DFT results

Within r²SCAN+rVV10, In2CdPbI6 in R3, #146 is found to have a volume per atom of 41.7 A^3/atom.

AuCeFrS3 in Cmcm, #63 was studied in r²SCAN+rVV10, where its volume per atom equals 27.9 A^3/atom.

Within r²SCAN+rVV10, InPS4 in P-1 is found to have a volume per atom of 23.2 A^3/atom. When InPS4 (I-4) is measured, the volume is 23.87 Å³/atom (diffraction).

Within DFT-r2SCAN, ScZr3Zn6 in P21/m is found to have a volume per atom of 17.4 A^3/atom.

Ba3CdTc2O9 in P-3m1 was studied in DFT-r2SCAN, where its volume per atom equals 13.9 A^3/atom.

Within DFT-r2SCAN, ordered Ta0.5Nb0.5Pd2 in Pmmm, #47 is found to have a volume per atom of 15.6 A^3/atom.

Within DFT-r2SCAN, IrURbO6 in Imma, #74 is found to have a volume per atom of 16.6 A^3/atom.

Au8Al2Ge in C2/m was studied in DFT-r2SCAN, where its volume per atom equals 17.3 A^3/atom.

Ga3Nb2Hf3 in P63/mcm, #193 was studied in DFT-r2SCAN, where its volume per atom equals 18.4 A^3/atom. As measured, Ga3Nb2Hf3 (P63/mcm) has a volume of 18.30 Å³/atom (diffraction).

Al8TiSc3 in R3m, #160 was studied in DFT-r2SCAN, where its volume per atom equals 17.4 A^3/atom.

Within DFT-r2SCAN, GaAcLa2N4 in Cmcm, #63 is found to have a volume per atom of 17.3 A^3/atom.

Within DFT-r2SCAN, ZrMn6Fe6 in Cm is found to have a volume per atom of 13.7 A^3/atom.

ZnPdRhHf in F-43m, #216 was studied in DFT-r2SCAN, where its volume per atom equals 15.6 A^3/atom.

Hf3Mn2Ni in P4/mmm was studied in DFT-r2SCAN, where its volume per atom equals 15.6 A^3/atom.

La3N2S in P-3m1 was studied in DFT-r2SCAN, where its volume per atom equals 20.8 A^3/atom.

Within r²SCAN+rVV10, CoPr6Br10 in P-1, #2 is found to have a volume per atom of 33.8 A^3/atom.

Within r²SCAN+rVV10, BiAgBa in P63/mmc, #194 is found to have a volume per atom of 32.7 A^3/atom. When it is measured, the volume is 32.39 Å³/atom (diffraction).

Ba6AsP2N in P21/c was studied in r²SCAN+rVV10, where its volume per atom equals 34.5 A^3/atom.

Within r²SCAN+rVV10, PuCdNa2Se4 in P2/m, #10 is found to have a volume per atom of 24.7 A^3/atom.

Within DFT-r2SCAN, YSc2MgGa4 in R-3m is found to have a volume per atom of 19.8 A^3/atom.

Within DFT-r2SCAN, Pt2Zr2Ca in I4/mmm, #139 is found to have a volume per atom of 23.1 A^3/atom.

C7H5FO3 in P21/c, #14 was studied in r²SCAN+rVV10, where its volume per atom equals 9.2 A^3/atom.

K8I3Br4Cl in R-3m was studied in r²SCAN+rVV10, where its volume per atom equals 37.4 A^3/atom.

Within r²SCAN+rVV10, VCeCsS4 in P21/m, #11 is found to have a volume per atom of 28.2 A^3/atom.